zirconium diiodide (P21/m) by DFT-HSE06 → V/N 36.5 Å³ per atom [experiment: ZrI2 (Pmn21): volume = 31.73 Å³/atom (diffraction)]
GeH2Cl2 (Cmc21) by r2SCAN+D4 → magnetization M 0.00 μB/atom
RhTeCl (P63/mmc) by r2SCAN+rVV10 → mass per unit volume 5.98 g/cm^3, formation energy with respect to competing phases 29 meV atom⁻¹, cohesive energy 3.89 eV/atom
Mn3TiO6 (R3) by DFT-PBE → maximum on-site magnetic moment 3.79 Bohr magnetons, μ0M 0.00 T, magnetic energy difference ΔE = E_other − EFM (lowest-energy other order) -122 meV per magnetic atom
tin(IV) fluoride (P4/mbm) by r2SCAN+rVV10 → mass per unit volume 3.10 g/cm^3, cohesive energy 3.98 eV/atom [experiment: SnF4 (I4/mmm): cohesive energy = 3.69 eV per atom (heats of formation); SnF4 (tetragonal, I4/mmm): density = 4.78 g/cm³ (298 K)]
Sc2TcO5 (C2/m) by DFT-HSE06 → calculated Eg 3.26 eV
AuVF7 (P1) by r2SCAN linear response, mean field → mean-field T_N from linear-response exchange constants 299 K
zincblende indium antimonide (F-43m) by DFT-PBE → mass per unit volume 5.38 g/cm^3, formation energy with respect to competing phases -126 meV atom⁻¹, cohesive energy 2.63 eV/atom, DOS at EF 0.004 per eV per atom [experiment: density = 5.76 g/cm³ (single crystal), cohesive energy = 523 kJ/mol, or 2.71 eV per atom (298 K, enthalpy of atomization at 25 C)]
rubidium dibromoiodide (Pnma) by G₀W₀@r2SCAN (with r2SCAN's spin-orbit coupling added) → calculated lowest direct G₀W₀ quasiparticle gap including SOC 3.92 eV, smallest vertical gap minus band gap by single-shot GW including spin-orbit effects 0.00 eV
Rb2SmScTe4 (R-3m) by DFT-PBEsol → ΔEf -1.30 eV/atom
Lu2Pd2Tl (P4/mbm) by DFT-r2SCAN → magnetization M 0.00 μB/atom
NH4PCl4 (C2/m) by r2SCAN+D4 → calculated Eg 4.42 eV
ScSn2F7 (Pnnm) by the learned potential PET-MAD, at its own relaxed structure and not DFT's → volume V from ML-potential-only geometry optimization 17.28 Å³ per atom, MLIP formation energy of the MLIP-relaxed structure -3.068 eV/atom, ΔE_hull from MLFF-only structural relaxation 83 meV atom⁻¹
Li12Ba4La (P-6m2) by DFT-r2SCAN → magnetization M 0.00 μB/atom
vanadium pentoxide (C2/m) by r2SCAN+rVV10 → calculated ΔE (lowest direct gap − fundamental gap, free-standing 1L) 0.33 eV, isolated-layer ionization energy IE (work function if metallic) 9.59 eV, vacuum potential step across an isolated monolayer 0.00 eV, calculated band gap shift of the free-standing single layer relative to the bulk 0.10 eV, total magnetic moment per area of an isolated single layer 0 μB per nm²
BeHCl (Cmc21) by r2SCAN+rVV10 → magnetization M 0.00 μB/atom
La2MnVO6 (R-3), element: Mn by PBEsol+U+V (U and V by linear response) → largest atomic magnetic moment from PBEsol+U+V 4.10 Bohr magnetons
P2Se2S (Cmc21) by vdW-DF3-opt2 → V/N 24.5 Å³ per atom
Mn3Co4Ga (P4/mmm) by DFT-r2SCAN → V/N 11.4 Å³ per atom
Li2LaScO4 (I-4m2) by DFT-r2SCAN → magnetization M 0.00 μB/atom
KTiNbO5 (Pnma) by DFT-r2SCAN → calculated Eg 3.32 eV [experiment: band gap = 3.6 eV (powder)]
RbNaS (P4/nmm) by DFT-HSE06 → ΔEf -1.16 eV/atom
Ce2Co2Zn (Cmce) by DFT-r2SCAN → mass per unit volume 8.38 g/cm^3, formation energy with respect to competing phases 125 meV atom⁻¹, cohesive energy 3.91 eV/atom, DOS at EF 1.31 per eV per atom
Li2W3O10 (C2) by DFT-PBE → magnetization M 0.00 μB/atom
CeMo2Fe10 (Immm) by DFT-r2SCAN → mass per unit volume 8.26 g/cm^3, formation energy with respect to competing phases 86 meV atom⁻¹, cohesive energy 4.67 eV/atom, DOS at EF 0.77 per eV per atom [experiment: CeMo2Fe10 (ThMn12 type, I4/mmm): density = 8.4192 g/cm³ (theoretical density from lattice constants)]
PbMgO3 (R3c) by PBEsol, harmonic → lowest zone-centre optic phonon wavenumber calculated with PBEsol (negative when imaginary) 129 cm⁻¹, GGA-PBEsol frequency of the top Gamma-point phonon excluding the LO shift 563 cm⁻¹, PBEsol frequency of the softest cell-doubling mode (negative values denote imaginary modes) 77 cm⁻¹, most negative imaginary-mode wavenumber calculated with the PBEsol functional (0 if none) 0 cm⁻¹, maximum phonon frequency (PBEsol) 585 cm⁻¹, average phonon frequency (PBEsol) 328 cm⁻¹
Sr2SiH (P21/m) by DFT-r2SCAN → magnetization M 0.00 μB/atom
calcium hexafluoroplatinate (R-3) by r2SCAN+U → mass per unit volume 4.95 g/cm^3, formation energy with respect to competing phases -96 meV atom⁻¹ [experiment: density = 4.86 g/cm³ (LiSbF6 type, powder)]
MnVO(PO4) (C2/c) by r2SCAN+U → maximum altermagnetic spin splitting 0.33 eV, mean altermagnetic band splitting 0.056 eV
ErPdGa2 (Cmcm) by DFT-PBE → V/N 18.4 Å³ per atom
CsF2 (I4/mmm) by DFT-r2SCAN → ΔEf -2.01 eV/atom
Pb2CoWO6 (C2/m) by r2SCAN+U → mass per unit volume 9.78 g/cm^3, formation energy with respect to competing phases 19 meV atom⁻¹